Calculated properties

With PBEsol, we obtain for TlAlO2 (Fd-3m) a volume of 16.0 Å³ per atom. Measurements on TlAlO2 (R-3m) find a volume of 14.90 Å³/atom (diffraction). With MACE-MPA-0 (machine-learned potential), we obtain for CaPbSn2O6 (P4/mmm) a volume of 13.7 Å³ per atom. Calculations on Pr3Fe4Ge4 (I-42m) with PBE yield a volume of 18.7 Å³ per atom. With SevenNet-l3i5 (machine-learned potential), we obtain for TiSe2O6 (P21/c) a volume of 15.1 Å³ per atom. When it is measured, the volume is 13.75 Å³/atom (diffraction). Calculations on MgTi2O5 (Pmmn) with rigid-ion Morse (force field) (remark: doubtful: it relaxed to a cell whose proportions differ from the given one's by over 8%) yield a volume of 11.8 Å³ per atom. As measured, MgTi2O5 (Cmcm) has a volume of 11.37 Å³/atom (diffraction). With PBE, we obtain for TaNbAsP (Imm2) a volume of 16.8 Å³ per atom. With PET-MAD-S 1.6+D3(BJ) (machine-learned potential), we obtain for ScInN2 (P4/mmm) a volume of 11.8 Å³ per atom. Calculations on YLuTa2O8 (P2) (-2.4% biaxial strain in the (010) plane) with MACE-MPA-0+D3(BJ) (machine-learned potential) yield a volume of 11.9 Å³ per atom. With PBEsol, we obtain for In3GaP4 (Cm) (+1% uniaxial strain along [001]) a volume of 24.1 Å³ per atom. With PBEsol, we obtain for ZrMoN2 (P-6m2) a volume of 10.8 Å³ per atom. With LDA, we obtain for TiHfO4 (F-43m) (ε_biax = +0.5% in the (001) plane) a volume of 26.4 Å³ per atom. With rev-vdW-DF2, we obtain for SnGe3Se2Te2 (Pm) a volume of 26.8 Å³ per atom. Calculations on AgCuPtSn (F-43m) with LDA yield a volume of 15.7 Å³ per atom. With PBE, we obtain for Be2Ge (Fm-3m) (ε_biax = +1.5% in the (110) plane) a volume of 13.4 Å³ per atom. With r²SCAN, we obtain for Ba2SrTi3O9 (Amm2) a volume of 12.6 Å³ per atom. With PBE, we obtain for Pd3Fe (C2/m) a volume of 14.7 Å³ per atom.